Calculated properties

DFT (PBEsol) run on trilithium vanadate (C2/m) finished: volume per atom = 8.2 Å³/atom; vs lab value: Li3VO4 (Pmn21): volume 10.65 Å³/atom (diffraction)
SOGGA11 run on lithium ruthenate (C2/c), C2 order with 56% unlike pairs (remark: doubtful: it includes the strain energy of another functional's geometry) finished: ΔE vs. Immm order = 2.015 meV per atom
HSE06 hybrid DFT run on ordered Cu2ZnSi0.5Ge0.5Se3Te (Pm) finished: shortest Te–X distance (X in the first shell) = 2.516 angstrom, longest Te bond length in the first coordination shell = 2.654 angstrom
r2SCAN meta-GGA run on WCo2Ni (P4/mmm), +2.4% uniaxial strain along [001], other dimensions held (remark: doubtful: the average over energy may be far from the value at the Fermi level itself, and can even change the other way) finished: electronic DOS in a window of about ±0.2 eV centered on the Fermi energy = 0.527 states/eV per atom